DFT results

[r2SCAN meta-GGA] As2O8SrZr (space group C2/m): average volume per atom = 15.0 Å3/atom
[MACE-MPA-0 (machine-learned potential)] Cs2Zn2AsP (space group C2/m): average volume per atom = 30.8 Å3/atom
[PET-OMat-S+D3(BJ) (machine-learned potential)] HgZn4Se2Te3 (space group R3m), +1.2% uniaxial strain along [11-20]: average volume per atom = 27.4 Å3/atom
[MACE-MPA-0 (machine-learned potential)] MnSi4 (manganese silicide) (space group Im-3m): average volume per atom = 15.2 Å3/atom
[DFT (PBEsol)] AsGa4PSb2 (space group P3m1): average volume per atom = 24.9 Å3/atom
[SevenNet-l3i5 (machine-learned potential)] Cs3Ag2Br (cesium silver bromide) (space group P4/mmm): average volume per atom = 44.5 Å3/atom
[BEEF-vdW] CdCl2I4IrRb (space group C2): average volume per atom = 39.5 Å3/atom
[PET-OMat-S (machine-learned potential)] Ga2Al2N3Sb (space group P3m1), at 5 GPa: average volume per atom = 14.2 Å3/atom
[optB88-vdW] 1T-silicon ditelluride: average volume per atom = 29.4 Å3/atom
[rMS-RPBEl] Sn2GeSi (space group Pmm2), -1.5% uniaxial strain along [010]: average volume per atom = 28.0 Å3/atom
[r2SCAN meta-GGA] Ca2Pt3Si (calcium platinum silicide) (space group R-3m): average volume per atom = 17.9 Å3/atom
[PET-MAD-S 1.6 (machine-learned potential)] K3ZnF6 (potassium zinc fluoride) (space group P-1), biaxially strained by -1.5% in the (001) plane: average volume per atom = 16.0 Å3/atom
[r2SCAN meta-GGA] Fe7Al2 (space group P-3m1), at 6 GPa: average volume per atom = 11.6 Å3/atom
[DFT-LDA] Zn2Ni3As (space group R-3m): average volume per atom = 12.1 Å3/atom
[DFT (PBEsol)] Au3AgBi2 intermetallic (space group I4/mmm): average volume per atom = 23.2 Å3/atom
[PET-OMat-S (machine-learned potential)] Ca4La4IrRu intermetallic (space group I4/mmm), biaxially strained by +1% in the (001) plane: average volume per atom = 37.2 Å3/atom
[HSE06 hybrid DFT] Hf2TiZr6Ag3 intermetallic (space group Cmmm): average volume per atom = 21.1 Å3/atom
[MS0] CsRbCa2As2 (cesium rubidium calcium arsenide) (space group P4mm): average volume per atom = 36.8 Å3/atom
[GFN1-xTB (tight binding)] Al4As4GaInP2 (space group Cm), biaxially strained by +3% in the (100) plane: average volume per atom = 23.2 Å3/atom
[AM05] LiYNiSi (lithium yttrium nickel silicide) (space group F-43m): average volume per atom = 14.6 Å3/atom
[r²SCAN+rVV10] MgScHf intermetallic (space group P4/nmm): average volume per atom = 22.7 Å3/atom
[r²SCAN+SOC] La2AlSi2 (lanthanum aluminum silicide) (space group Immm): average volume per atom = 23.6 Å3/atom
[DFT (PBEsol)] AsB2N (space group Pmn21): average volume per atom = 9.5 Å3/atom
[HSE06 hybrid DFT] L12 Ir3Ta: average volume per atom = 14.6 Å3/atom; vs experimental value: volume = 14.70 Å³/atom (diffraction)
[DFT (PBEsol)] SSeSn4Te2 (space group R3m): average volume per atom = 27.8 Å3/atom
[HSE06 hybrid DFT] theta-MnN (space group I4/mmm), -1.5% uniaxial strain along [110]: average volume per atom = 9.4 Å3/atom
[DFT (PBEsol)] NaTe (sodium telluride) (space group P-1): average volume per atom = 34.5 Å3/atom
[SevenNet-0 (machine-learned potential)] ScNaF4 (scandium sodium fluoride) (space group P4/mmm): average volume per atom = 12.0 Å3/atom; vs experimental value: ScNaF4 (P31): volume = 12.50 Å³/atom (293 K, diffraction)
[SOGGA] InAl2GaO6 (indium aluminum gallium oxide) (space group Cm): average volume per atom = 10.8 Å3/atom
[r2SCAN meta-GGA] gallium(III) selenide (space group I41md), biaxially strained by +2.4% in the (001) plane: average volume per atom = 29.2 Å3/atom; vs experimental value: unstrained Ga2Se3 (Cc): volume = 24.56 Å³/atom (diffraction)
[DFT (PBEsol)] Cd3HgZn3Te7 (cadmium mercury zinc telluride) (space group R3m): average volume per atom = 31.5 Å3/atom
[r2SCAN meta-GGA] CuInTe2 (space group I-42d), -1% biaxial strain in the (110) plane: average volume per atom = 29.9 Å3/atom; vs experimental value: unstrained CuInTe2 (I-42d): volume = 29.33 Å³/atom (diffraction)